First-principles data

Task: estimate the PET-OMat-S+D3(BJ) (machine-learned potential) result for Bi4S4ICl3 in P3m1.
Answer: bulk modulus 20 GPa

Task: estimate the DFT-PBEsol result for Sc$_{2}$PbSnO$_{6}$ in R3.
Answer: hole mass (harmonic mean over directions) 2.603 m_e, shear modulus (Hill average) 59.31 GPa, Young's modulus (Hill average) 156.8 GPa, elastic constant C11 255.0 GPa and elastic constant C12 128.8 GPa

Task: estimate the DFT (LDA) result for NbMnRuIr in F$\bar{4}$3m ((111) biaxial strain, ε = +0.5%).
Answer: magnetic moment 1.18 μB per atom

Q: What does rev-vdW-DF2 give for RbK2LaBr6 in R3?
A: The volume is 41.4 Å³ per atom.

Q: What does DFT-r2SCAN give for ZrAu$_{6}$Al in P4/mmm?
A: The formation energy is -0.24 eV per atom.

Task: estimate the DFT-PBEsol result for TiPtAuAg in I$\bar{4}$m2.
Answer: formation energy -0.41 eV per atom

Q: What does DFT-HSE06 give for Sc$_{2}$ZnSnN$_{4}$ in Pm?
A: The theoretical smallest direct gap is 2.128 eV.

Q: What does DFT-PBEsol give for C15 CsBi$_{2}$?
A: The bulk modulus is 31 GPa.

Q: What does GAM give for CdHg$_{3}$STe$_{3}$ in Amm2 ((001) biaxial strain, ε = +1.6%) (remark: without LO-TO splitting)?
A: The highest zone-center phonon is 175 cm⁻¹.

Task: estimate the DFT-HSE06 result for Nb$_{8}$Ag in I4/mmm ((001) biaxial strain, ε = -0.5%).
Answer: theoretical band gap 0.00 eV

Q: What does PET-MAD-S 1.6 (machine-learned potential) give for FrPtH2 in Cmcm?
A: The volume is 24.4 Å³ per atom.

Task: estimate the LDA (VWN) result for Sc$_{2}$CH$_{2}$ in P$\bar{3}$m1 ((0001) biaxial strain, ε = -0.5%).
Answer: density of states within about 0.2 eV of the Fermi level 0.148 states/eV per atom

Task: estimate the DFT-HSE06 result for NiLi in Pm$\bar{3}$m.
Answer: density of states within about 0.2 eV of the Fermi level 0.472 states/eV per atom and mean Fermi velocity 6.398 10⁵ m/s

Q: What does DFT-PBEsol give for Y$_{2}$O in P6$_{3}$mc?
A: The density of states within about 0.2 eV of the Fermi level is 0.869 states/eV per atom.

Q: What does PET-OMAD-S (machine-learned potential) give for Zr$_{3}$InN in Pmmm?
A: The volume is 18.2 Å³ per atom.

Q: What does HSE06+D3(BJ) give for ZrSn$_{3}$S$_{4}$Se$_{4}$ in P3m1?
A: The formation energy is -0.77 eV per atom.

Q: What does DFT-HSE06 give for Pb$_{3}$GeSe$_{4}$ in R$\bar{3}$m (constrained to the Pb$_{3}$SnSe$_{4}$ lattice)?
A: The theoretical band gap is 0.61 eV.

Task: estimate the PET-MAD-S 1.6+D3(BJ) (machine-learned potential) result for MgZn4Se2Te3 in R3m.
Answer: bulk modulus 51 GPa

In experiments on Ag3RbS2 (C2/m) at ambient pressure, the volume is 23.08 Å³/atom (diffraction).
Q: What does DFT-HSE06 give for Ag$_{3}$RbS$_{2}$ in P$\bar{4}$m2 (under 0.5 GPa pressure)?
A: The volume is 23.8 Å³ per atom.

Task: estimate the DFT-PBEsol result for MgTe (magnesium telluride) in Fm$\bar{3}$m ((111) plane strained biaxially by +4.5%, remaining dimensions unchanged).
Answer: energy relative to the unstrained cell 35.30 meV/atom and mean in-plane stress, positive in tension 4.444 GPa

Q: What does DFT-PBEsol give for Ca$_{2}$Al$_{4}$SeS$_{7}$ in Pm?
A: The mean electronic relative permittivity is 5.349 and the long-wavelength refractive index (mean over directions) is 2.313.

In the lab, CdTe (F-43m) shows a volume of 34.01 Å³/atom (diffraction).
Q: What does DFT-r2SCAN give for CdTe (cadmium telluride) in Cm?
A: The volume is 35.3 Å³ per atom.

Task: estimate the GAM result for TiRu$_{3}$ in Pm$\bar{3}$m.
Answer: density of states within about 0.2 eV of the Fermi level 1.307 states/eV per atom and mean Fermi velocity 3.903 10⁵ m/s

Task: estimate the DFT-PBEsol result for InGa$_{4}$AlSb$_{6}$ in P3m1 (uniaxial ε_[11$\bar{2}$0] = -4.5%, ε$_{⊥}$ = 0) (remark: without LO-TO splitting).
Answer: highest zone-center phonon 332 cm⁻¹

Q: What does DFT-PBEsol give for Co$_{5}$Si in P2/m (remark: doubtful: it relaxed to a cell whose proportions differ from the given one's by over 8%)?
A: The volume is 10.3 Å³ per atom.

Q: What does DFT-PBEsol give for ordered Nb$_{0.875}$Ta$_{0.125}$ in I4/mmm?
A: The elastic constant C33 is 270.5 GPa, the elastic constant C44 is 23.94 GPa, the Poisson's ratio (Hill average) is 0.411, the longitudinal speed of sound in a polycrystal is 4.864 km/s, the transverse speed of sound in a polycrystal is 1.888 km/s and the elastic Debye temperature is 245.3 K.

Q: What does DFT-PBEsol give for Y2ZrInN in P4/mmm?
A: The theoretical band gap is 0.00 eV.

Q: What does DFT-HSE06 give for CsNaHgF$_{6}$ in P3m1 (remark: without LO-TO splitting)?
A: The highest zone-center phonon is 471 cm⁻¹.

Task: estimate the SevenNet-0 (machine-learned potential) result for Ni$_{3}$In$_{2}$Bi in P6/mmm.
Answer: shear modulus (Hill average) 26.91 GPa, Young's modulus (Hill average) 74.57 GPa, elastic constant C11 149.7 GPa, elastic constant C12 101.3 GPa, elastic constant C13 82.08 GPa and elastic constant C33 146.7 GPa

Task: estimate the vdW-DF2 result for Sn3PtS3Se5 in P3m1.
Answer: volume 26.8 Å³ per atom

Task: estimate the DFT-r2SCAN result for Nb$_{4}$ZnAlN$_{2}$ in P$\bar{6}$m2.
Answer: density 7.301 g/cm³, mean distance to the nearest neighbour 2.347 Å, lattice constant a 3.007 Å, lattice constant c 14.29 Å and mean distance from the Nb site to its 3 nearest neighbours 2.184 Å

Q: What does DFT-PBEsol give for NaRhO$_{2}$ in Fd$\bar{3}$m (remark: without LO-TO splitting)?
A: The highest zone-center phonon is 523 cm⁻¹.